{"compound": "trigonal Sn4CuAuPd2", "space_group": "P-3m1, no. 164", "method": "HSE", "electronic density of states near the Fermi level (within about 0.2 eV) [states/eV per atom]": 0.306}
{"compound": "monoclinic VMgF6", "space_group": "C2/m, no. 12", "method": "r²SCAN", "net magnetic moment μ [Bohr magnetons per atom]": 0.1}
{"compound": "hexagonal Ga2La", "space_group": "P6/mmm, no. 191", "system": "-2% strain applied along the [1-100] axis", "method": "HISS", "electronic density of states near the Fermi level (within about 0.2 eV) [states/eV per atom]": 0.382, "mean magnitude of the group velocity on the Fermi surface [10⁵ m/s]": 6.449, "strain energy Es [meV per atom]": 5.157, "uniaxial normal stress (compression negative) [GPa]": -3.560}
{"compound": "tetragonal Rh2ScLaTe2", "space_group": "P-4m2, no. 115", "method": "GGA-PBEsol", "theoretical smallest direct gap [eV]": 0.724}
{"compound": "hexagonal molybdenum(IV) telluride", "space_group": "P-6m2, no. 187", "method": "mBEEF", "remark": "doubtful: it includes the strain energy of another functional's geometry", "E_form [eV per atom]": -0.3, "experiment": "MoTe2 (P21/m): formation enthalpy -84 kJ/mol (powder, 298.15 K, quoted from O'Hare and Hope)"}
{"compound": "cubic RhKCs2Cl6", "space_group": "Fm-3m, no. 225", "method": "HSE", "strong-absorption onset (α = 10 μm⁻¹) [eV]": 4.983, "R(589 nm) [%]": 7.998, "real refractive index (589 nm)": 1.789, "extinction coefficient at 589 nm": 0.000, "real refractive index (193 nm)": 2.552, "extinction coefficient at 193 nm": 0.319}
{"compound": "orthorhombic Au2AgSb", "space_group": "Pmmm, no. 47", "method": "HSE", "remark": "doubtful: it includes the strain energy of another functional's geometry", "E_form [eV per atom]": 0.1}
{"compound": "LiNbO3-type zinc metagermanate", "space_group": "R3c, no. 161", "system": "P = 1.5 GPa", "method": "HSE", "volume strain εV [%]": -0.656}
{"compound": "half-Heusler zirconium nickel stannide", "space_group": "F-43m, no. 216", "method": "GGA-PBEsol", "lattice parameter a [Å]": 6.070, "crystallographic density Dx [g cm⁻³]": 7.978, "nearest-neighbor distance averaged over all atoms [Å]": 2.628, "experiment": "a = 6.113 Å (high-resolution synchrotron powder diffraction), density 7.81 g/cm³ (MgAgAs type, X-ray density, X-ray powder diffraction)"}
{"compound": "tetragonal CrBaLi2O4", "space_group": "I-42m, no. 121", "system": "↑↓↑↓ spin order", "method": "MN15-L", "theoretical band gap [eV]": 1.3}
{"compound": "CeNi", "space_group": "Pm-3m", "method": "r²SCAN", "E_form [eV per atom]": -0.2, "experiment": "CeNi (Cmcm): formation enthalpy -60.6 kJ/mol (powder, high-temperature direct synthesis calorimetry)"}
{"compound": "cubic CuIr", "space_group": "Pm-3m, no. 221", "method": "r²SCAN", "crystallographic density Dx [g cm⁻³]": 16.48, "nearest-neighbor distance averaged over all atoms [Å]": 2.558, "lattice parameter a [Å]": 2.954, "⟨d⟩ from the Cu site to its 8 NNs [Å]": 2.558}